We ran HSE06 on Al<sub>2</sub>NP (P3m1) (ε<sub>biax</sub> = +2.4% in the (0001) plane) and found that its calculated band gap is 0.40 eV.
We ran PET-MAD-S 1.6 (machine-learned potential) on CdSn<sub>2</sub>As<sub>2</sub> (R-3m) and found that its lowest optical phonon at the zone centre (negative if imaginary) is 59.76 cm⁻¹.
When an atomically thin sheet of PbO (biaxial strain ε<sub>∥</sub> = +1.5%) is calculated with TPSS, the ionization potential is 4.46 eV.
We ran LDA on an atomically thin sheet of WS<sub>2</sub> and found that its ionization potential is 5.93 eV.
We ran GFN1-xTB (tight binding) on luzonite Al<sub>0.25</sub>Ga<sub>0.75</sub>As (remark: without LO-TO splitting) and found that its highest zone-center phonon frequency is 314 cm⁻¹.
When InBN<sub>2</sub> (P3m1) (with the lattice vectors of GaBN<sub>2</sub>) is calculated with AM05, the hole mass (harmonic mean over directions) is 0.666 m_e.
When MnFeSb (P-62m) (on the lattice of MnFeAs) is calculated with LDA, the density of states within about 0.2 eV of the Fermi level is 0.638 states/eV per atom, the spin polarisation near the Fermi level is -74.64 % and the largest spin moment on one atom is 2.875 μB.
We ran PBEsol on dhcp Co (P63/mmc) and found that its density is 9.442 g/cm³, its mean distance to the nearest neighbour is 2.440 Å, its lattice constant a is 2.455 Å, its lattice constant c is 7.945 Å and its mean distance from the Co site to its 12 nearest neighbours is 2.447 Å. When Co (hcp, P63/mmc) is measured, the density is 8.86 g/cm³ (293 K).
When In2SeS (P-6m2) is calculated with SevenNet-l3i5+D3(BJ) (machine-learned potential) (remark: without LO-TO splitting), the highest zone-center phonon frequency is 274 cm⁻¹.
When Sr<sub>2</sub>OBr<sub>2</sub> (Cmmm) is calculated with r2SCAN, the mean electron effective mass is 0.46 electron masses.
When A15 Mo<sub>3</sub>Ge is calculated with PET-OMat-S (machine-learned potential), the longitudinal speed of sound in a polycrystal is 6.191 km/s, the transverse speed of sound in a polycrystal is 3.384 km/s and the elastic Debye temperature is 453.5 K. Measurements on Mo3Ge (Pm-3n) find a Debye temperature of 510 K (polycrystal, calorimetric, low-temperature specific heat).
When HfZrTi<sub>2</sub>O<sub>8</sub> (Pmmm) ((001) biaxial strain, ε<sub>∥</sub> = +2%, ε<sub>⊥</sub> = 0) is calculated with PBE, the mean distance to the nearest neighbour is 2.048 Å, the shortest distance from O to its first shell of neighbours is 2.031 Å and the longest distance from O to its first shell of neighbours is 2.174 Å.